DFT results

Task: estimate the r2SCAN+U result for FeGa(BO3)2 (space group R-3).
Answer: maximum local spin magnetic moment μ_spin within a sphere 4.09 μB

Q: What does r²SCAN give for Mg3B7O13Cl (space group F-43c)?
A: The number of 2p electrons per boron atom in filled states is 1.1, the barycentre of the filled part of the B 2p band referenced to the valence band edge E_v is -5.34 eV, the number of 2p electrons per oxygen atom in filled states is 5.0, the barycentre of the filled part of the O 2p band referenced to the valence band edge E_v is -3.11 eV, the number of 3p electrons per chlorine atom in filled states is 5.8 and the barycentre of the filled part of the Cl 3p band referenced to the valence band edge E_v is -1.09 eV.

Task: estimate the r2SCAN+rVV10 result for the sodium thallium silver chloride Na2Tl3AgCl6 (space group C2/m).
Answer: enthalpy of formation -1.40 eV atom⁻¹

Q: What does r2SCAN+rVV10 give for the sodium calcium iridium chloride Na2CaIrCl8 (space group P2/m)?
A: The E(VB) − E(VB−1) in the spin channel of the valence-band maximum is 0.16 eV.

Q: What does r²SCAN give for YSn intermetallic (space group Cmcm)?
A: The total DOS at the Fermi energy calculated with SOC is 0.49 per eV per atom.

Task: estimate the r²SCAN result for the tantalum nickel boride TaNiB (space group Cmcm).
Answer: shear modulus 165 GPa, Young's modulus 411 GPa, Poisson ratio (ν) 0.25, crystal density 12.6 g/cc, bulk modulus under hydrostatic loading 273 GPa and Ranganathan–Ostoja-Starzewski anisotropy index 0.37

Q: What does r2SCAN+rVV10 give for the francium platinum phosphide FrPtP (space group P21/c)?
A: The colour parameter L* is 67, the CIELAB a* is 1, the CIELAB b* (+ yellow, − blue) is 3 and the C* value in CIELAB color space is 3.

Q: What does r²SCAN give for In2Ga5Sn2 intermetallic (space group C2/m)?
A: The number of 4p electrons per gallium atom in filled states is 1.9, the occupied Ga 4p band center relative to the Fermi level is -3.92 eV, the number of 5s electrons per tin atom in filled states is 1.5, the occupied Sn 5s band center relative to the Fermi level is -6.52 eV, the number of 5p electrons per tin atom in filled states is 2.2 and the occupied Sn 5p band center relative to the Fermi level is -3.20 eV.

Q: What does r²SCAN give for CaCuAl2 intermetallic (space group Cmcm)?
A: The Cu–Al nearest-neighbor distance is 2.49 Å and the Ca–Cu nearest-neighbor distance is 2.94 Å.

Q: What does r²SCAN give for NbNiAl2 (space group P4/mmm)?
A: The average volume per atom is 14.1 Å3/atom.

Task: estimate the r²SCAN result for the barium aluminum phosphide BaAl2P2 (space group P21/m).
Answer: Al–P nearest-neighbor distance 2.40 Å and Ba–P nearest-neighbor distance 3.15 Å

Q: What does r²SCAN give for the cesium gadolinium molybdenum oxide CsGdMo2O8 (space group P2/c)?
A: The average volume per atom is 16.5 Å3/atom.
In experiments on it, the volume is 16.25 Å³/atom (300 K, diffraction).